the Bethe-Salpeter equation for an X-ray absorption spectrum (on r2SCAN's bands) run on NaHgF3 [No. 161] finished: cross-section at the first peak of the F K edge by the Bethe-Salpeter equation = 1.10 Mb
perturbation theory (r2SCAN) run on CaSn2O3 [No. 62] finished: electronic permittivity, as AMSET was given it = 6.1
r²SCAN run on CuGaTe2 [No. 115], (001) face finished: surface energy = 0.37 J/m2
r2SCAN+rVV10 run on In3Sn10Bi3 [No. 189], (10-11) face (remark: perhaps lowered by a distortion) finished: surface energy = 0.37 J/m2
HSE06 run on Ga2Te2Se [No. 9] finished: calculated band gap = 2.05 eV; vs measured: Ga2Te2Se (defect zincblende with ordered vacancy planes, F-43m): band gap 1.22 eV (optical transmission and reflectance)
r²SCAN run on Sc2InO [No. 194], (10-12) face finished: work function = 3.18 eV
r2SCAN+rVV10 run on RbAlSiO4 [Pna21] finished: bulk modulus = 51 GPa
r²SCAN run on monoclinic ZnAs2 finished: volume = 23.2 Å³/atom; vs measured: volume 23.29 Å³/atom (diffraction)
Boltzmann equation in r2SCAN run on pyroxene LiGe2VO6 finished: share of the lattice thermal conductivity that is tunnelling between modes at 300 K by the Boltzmann equation in r2SCAN = 17.00 %, mean width of the phonons, as a share of their frequency, at 300 K by the Boltzmann equation in r2SCAN = 3.20 %
r²SCAN run on Sr3Bi5O12 [Ia-3d], (211) surface (remark: perhaps lowered by a distortion) finished: surface energy = 0.24 J/m2
r2SCANh run on BaCa3Ti4O12 [No. 123] finished: electronic permittivity = 5.26, lowest optical vibration at Γ = -136 cm⁻¹, highest vibration at Γ, with the longitudinal shift = 874 cm⁻¹
r2SCAN+rVV10 run on BaLaCuTe3 [Pnma] finished: net moment = 0.00 μB/atom
r²SCAN run on Na3Ag3W2O6F6 [No. 148] finished: bulk modulus = 58 GPa
r²SCAN run on TaMoC [C2/m], (100) surface finished: surface energy = 2.82 J/m2
r2SCAN+rVV10 run on alpha-KNO3 [Pnma] finished: density = 2.26 g/cm³, energy above competing phases = 7 meV/atom, cohesive energy = 3.96 eV/atom; vs measured: density 2.109 g/cm³ (specific gravity), cohesive energy 1804.1 kJ/mol (enthalpy of atomisation at 298 K)
r²SCAN run on DyTiSbO6 [No. 149] (remark: 4f levels left out) finished: calculated band gap = 3.39 eV